Crystal  Space group  System  Functional  Remark  Result  expt.
Ti3N2  R-3c  -  DFT-LDA  -  N(E) within ~0.4 eV of EF 0.524 states/eV per atom  -
AlBN2  P-4m2  -  GGA-PBE  doubtful: the cell and its end members may not have kept one structure  mixing energy relative to BN and AlN in the F-43m structure 335.6 meV atom⁻¹  -
orthorhombic LaGaO3(001) slab  -  thickness t = 11.0 Å  GGA-PBEsol  -  mean nearest-neighbour distance 2.035 angstrom; film thickness measured between the outermost atomic centers 10.12 angstrom; minimum nearest-neighbour distance 1.889 angstrom  -
Na3BS3  C2/c  -  r²SCAN  -  formation energy per atom -1.15 eV atom⁻¹  -
RbNaClI(110) slab  P4mm  thickness t = 12.9 Å  PET-OMat-S (machine-learned potential)  -  surface energy per unit area 0.09 J m-2  -
GaAlO3  -  (0001) film, about 9 Å thick  HSE06@PBE  -  E_vac − E_CBM 2.65 eV  -
Cd2Hg3Se2Te3(100) slab  Imm2  thickness t = 6.8 Å  GGA-PBE  doubtful: it includes the strain energy of another functional's geometry  surface energy per unit area 0.16 J m-2  -
HfSi2N4  P2_1/m  -  GGA-PBEsol  -  atomic volume 12.2 A^3/atom  -
Pb2SnSe3  P-3m1  -  HSE  -  calculated energy band gap 0.46 eV  Pb2SnSe3 (alloy, Fm-3m): band gap = 0.1 eV (film, doped, 2 K, infrared Landau-level magneto-spectroscopy)
semi-Heusler MnCuSb  -  -  r²SCAN  not the ground state  N(E) within ~0.4 eV of EF 0.309 states/eV per atom; near-EF spin polarization -2.98 %; largest atomic spin magnetic moment 4.248 μ_B  ordered moment = 3.95 μB (cubic half-Heusler, for Mn)
α-V2O5  Pmmn  isolated sheet, 2 monolayers  optB88-vdW  -  IP 8.92 eV  -
M'-type YTaO4  -  zirconium-on-tantalum substitution, 1 in every 4 substituted  GGA-PBE  -  calculated width of the largest electronic gap close to EF 3.965 eV; calculated ε(lowest unoccupied) − ε(highest occupied) 0.000 eV  YTaO4 (P2/c): optical gap = 5.1 eV (at an unstated temperature, from absorption and luminescence, on a powder)
In6Se5S  Cm  -  SevenNet-l3i5+D3(BJ) (machine-learned potential)  -  bulk modulus K 22 GPa  -
WMo2  Fmmm  -  r²SCAN+rVV10  -  N(E) within ~0.2 eV of EF 0.520 states/eV per atom; mean Fermi speed 7.630 10⁵ m/s  -
C16 Zr2Rh  -  -  r²SCAN  -  a-axis length 6.496 angstrom; unit cell dimension c 5.647 angstrom  a = 6.494, c = 5.606 Å (CuAl2 type)
RePtS2Te2(110) slab  Imm2  thickness t = 10.2 Å  GGA-PBE  -  N(E) within ~0.2 eV of EF 0.368 states/eV per atom  -
AgInTe2(110) slab  I-42d  thickness t = 4.5 Å  HSE06@PBE  -  calculated energy band gap 2.29 eV  bulk AgInTe2 (I-42d): band gap = 1.0 eV (approximate)
Li2CSe3  P6_3/mcm  boron-on-carbon substitution, 16.7% B substitution  AM05  doubtful  N(E) within ~0.4 eV of EF 0.209 states/eV per atom  -
Bi2Sb2Se3Te3  Pm  isolated sheet, 1-layer slab  PBEsol+D3  -  calculated Eg^dir 1.140 eV  -
Ni3Ga2Sb2  C2/m  (001) surface, 5.1 Å film  GGA-PBE  -  E_vac − EF 4.51 eV  -
ordered Ge0.875Si0.125  R3  antimony-on-germanium substitution (site 2 of 3), 14.3% Sb substitution  GFN1-xTB (tight binding)  doubtful: it relaxed to a cell whose proportions differ from the given one's by over 8%  N(E) within ~0.4 eV of EF 0.281 states/eV per atom  -
ordered Sc0.75Ga0.25N(100) slab  I4/mmm  thickness t = 4.5 Å  DFT-LDA  -  E_vac − E_CBM 2.97 eV  -
InGaPSb  R3m  neutral Ga-on-In antisite (next to 1 P and 3 Sb), 32-atom cell  GGA-PBEsol  -  mean outward displacement of first-shell atoms from the defect site -0.127 angstrom; maximum change in position of a host atom 0.173 angstrom  -
Zr5Be  R32  -  PET-OMAD-S (machine-learned potential)  -  formation energy per atom 0.06 eV atom⁻¹  -
C  R-3m  oxygen on a lattice site (site 2 of 2), 1 in every 64 substituted  rVV10  -  a-axis length 2.470 angstrom; unit cell dimension c 20.55 angstrom; mean distance between the dopant and its 3 nearest neighbours 1.501 angstrom; relative change in volume per atom -0.371 %  -
Ti2TaNbC4  R3m  neutral titanium on the niobium site, vs. pure elements, 32 atoms/cell  rev-vdW-DF2  doubtful: it includes the strain energy of another functional's geometry  ΔEf -0.78 eV  -
FeSe  P4/nmm  -  vdW-DF-C09  doubtful: it includes the strain energy of another functional's geometry  formation energy per atom -0.14 eV atom⁻¹  formation enthalpy = -69 kJ/mol (298 K)
WReS2Se2  Pm  -  PBE+D3(BJ)  -  formation energy per atom -0.50 eV atom⁻¹  -
ScHf2ZrN  Cmcm  -  GGA-PBEsol  -  mixing energy relative to ScZr3N and ScHf3N in the Cmcm structure -14.27 meV atom⁻¹  -
Sn2SiGeO8  Immm  neutral silicon on the tin site, vs. pure elements, 24 atoms/cell  revTPSS  -  ΔEf -1.79 eV  -
InGaAlAs3  P3m1  neutral In-on-As antisite (next to 1 Al and 3 In), 24-atom cell, from the pure elements  DFT-LDA  doubtful: it includes the strain energy of another functional's geometry  ΔEf 1.73 eV  -
TaRu3(111) slab  Pm-3m  thickness t = 8.9 Å  GGA-PBEsol  -  surface energy per unit area 2.64 J m-2  -